As measured, unstrained LiCoO2 (R-3m) has a volume of 8.04 Å³/atom (298 K, diffraction). When layered LiCoO2 [R-3m, No. 166] (ε_[1-100] = +2.4%, uniaxial) is calculated with PET-MAD-S 1.6+D3(BJ) (machine-learned potential), the atomic volume is 8.0 Å³ per atom.
We ran DFT (LDA) on defect stannite ZnGa2Se4 and found that its atomic volume is 22.8 Å³ per atom.
We ran hybrid DFT (HSE06) on Gd3AlC [Pm-3m] and found that its atomic volume is 24.3 Å³ per atom.
When trigonal VWS2Te2 [P3m1, No. 156] is calculated with rVV10, the atomic volume is 22.3 Å³ per atom.